PET-OMat-S (machine-learned potential) run on monoclinic Ti3PtSi4 (space group Pm) finished: lowest optical phonon at the zone centre (negative if imaginary) = 78.72 cm⁻¹
DFT-PBE run on tetragonal sodium bismuth titanate (NaBiTi2O6) (space group P4mm), under 8 GPa finished: calculated smallest direct gap = 2.479 eV [expt.: NaBiTi2O6 (alloy, R3c) at ambient pressure: band gap = 3.26 eV (diffuse reflectance)]
DFT-r2SCAN run on C11b Hf2Cu, biaxially strained by +0.8% in the (001) plane finished: calculated band gap = 0.00 eV
r2SCAN0 run on CrF2 (space group P21/c), -1.2% biaxial strain in the (100) plane finished: calculated band gap = 4.95 eV
DFT-PBE run on hexagonal ordered Sn0.5Ge0.5 (space group P63mc), +0.8% axial strain in the [11-20] direction finished: lattice constant a = 4.388 Å, lattice constant c = 7.186 Å, density = 5.275 g/cm³, mean distance to the nearest neighbour = 2.688 Å, shortest distance from Ge to its first shell of neighbours = 2.688 Å, longest distance from Ge to its first shell of neighbours = 2.702 Å
mBJ run on orthorhombic SnGe2O6 (space group C222) (remark: doubtful) finished: hole mass (harmonic mean over directions) = 5.284 m_e
TPSS run on trigonal Zr2HfCN2 (space group P3m1) finished: density of states within about 0.2 eV of the Fermi level = 0.279 states/eV per atom
DFT-PBE run on tetragonal scheelite NaO4I, under 12 GPa finished: lattice constant a = 5.072 Å, lattice constant c = 11.07 Å, density = 4.989 g/cm³, mean distance to the nearest neighbour = 1.879 Å, shortest distance from I to its first shell of neighbours = 1.791 Å, longest distance from I to its first shell of neighbours = 1.791 Å [expt.: NaO4I (I41/a) at ambient pressure: a = 5.337, c = 11.947 Å (diffraction); NaO4I (scheelite type, I41/a) at ambient pressure: density = 4.174 g/cm³ (single crystal, X-ray density, X-ray diffraction)]
DFT-PBE run on Ba3SrNb2O9 (space group P-3m1), +1.5% biaxial strain in the (0001) plane finished: calculated band gap = 2.81 eV
DFT (LDA) run on monoclinic MoReS4 (space group Pm), -1% axial strain in the [100] direction finished: density of states within about 0.2 eV of the Fermi level = 0.510 states/eV per atom
revTPSS run on monoclinic ordered Sc0.5Ga0.5N (space group Cm) (remark: doubtful: it includes the strain energy of another functional's geometry) finished: energy of formation = -1.00 eV per atom
vdW-DF run on NiCoB2 (space group P21/m), -1.5% uniaxial strain along [100] finished: density of states within about 0.2 eV of the Fermi level = 0.480 states/eV per atom
DFT-r2SCAN run on NaCl-type calcium selenide (remark: without LO-TO splitting) finished: top optical phonon = 180 cm⁻¹ [expt.: highest zone-centre phonon = 168 cm⁻¹ (single crystal, infrared reflection)]
PET-OMat-S+D3(BJ) (machine-learned potential) run on trigonal K2PtC2 (space group P-3m1), biaxially strained by -2% in the (0001) plane finished: energy relative to the unstrained cell = 3.964 meV/atom, mean in-plane stress, positive in tension = -1.412 GPa
TPSS run on TaWSi4 (space group C2/m) finished: calculated band gap = 0.00 eV
WC run on alpha-manganese sulfate, ferromagnetic (remark: doubtful: it includes the strain energy of another functional's geometry) finished: energy of formation = -1.41 eV per atom [expt.: MnSO4 (Cmcm): formation enthalpy = -254.6 kcal/mol, or -1.8401 eV/atom (298 K, evaluated from literature data)]
MACE-MPA-0 (machine-learned potential) run on SnZrGe2 (space group P-4m2) finished: energy of formation = 0.28 eV per atom
DFT-PBE run on trigonal Ru3Co6Ag5 (space group P3m1) finished: density of states within about 0.4 eV of the Fermi level = 0.978 states/eV per atom, spin polarisation near the Fermi level = -23.68 %, largest spin moment on one atom = 1.732 μB
DFT-PBE run on monoclinic ordered Sn0.25Si0.75O2 (space group C2), biaxially strained by -1% in the (001) plane finished: energy relative to the unstrained cell = 0.696 meV/atom, mean in-plane stress, positive in tension = -0.375 GPa
HSEsol run on rhombohedral VAlO3 (space group R3c), ferromagnetic (0001) planes stacked antiferromagnetically finished: net moment = 0.00 μB per atom
HSE03 run on Li2TaNbO6 (space group R-3) finished: calculated band gap = 4.03 eV
DFT-PBEsol run on orthorhombic Ti3MoSi8 (space group C222), biaxially strained by +1% in the (001) plane finished: volume = 13.9 Å³ per atom
MACE-MPA-0 (machine-learned potential) run on antiperovskite Cr3GaN (space group Pm-3m) finished: shear modulus (Hill average) = 75.26 GPa, Young's modulus (Hill average) = 201.8 GPa, elastic constant C11 = 351.9 GPa, elastic constant C12 = 140.2 GPa, elastic constant C44 = 59.71 GPa, Poisson's ratio (Hill average) = 0.340
DFT-PBEsol run on CuGaO2 (space group P63/mmc), on the lattice of CuInO2 finished: mean distance to the nearest neighbour = 1.964 Å, mean distance from the Ga site to its 6 nearest neighbours = 2.149 Å